In the lab, unstrained SrSi2 (P4332) shows a volume of 23.04 Å³/atom (diffraction). We ran PBEsol on SrSi2 (P4132) (-1.5% biaxial strain in the (111) plane) and found that its volume is 22 Å³ per atom. We ran HSE06 on a sheet of Bi2Se3 (+1% biaxial strain in its plane) and found that its electron affinity is 5.1 eV.